Benchmark for C16F8I2 (P21/c)

### Volume
| source | value | notes |
|---|---|---|
| measured | 15.33 Å³/atom | 123 K, diffraction |
| r2SCAN+D3(BJ) | 14.98 Å³/atom | calculated |
| rVV10 | 14.78 Å³/atom | calculated |
| r2SCAN+D3(BJ)-ATM | 15.1 Å³/atom | calculated |
| PET-MAD-S 1.6+D3(BJ) (machine-learned potential) | 15.1 Å³/atom | calculated |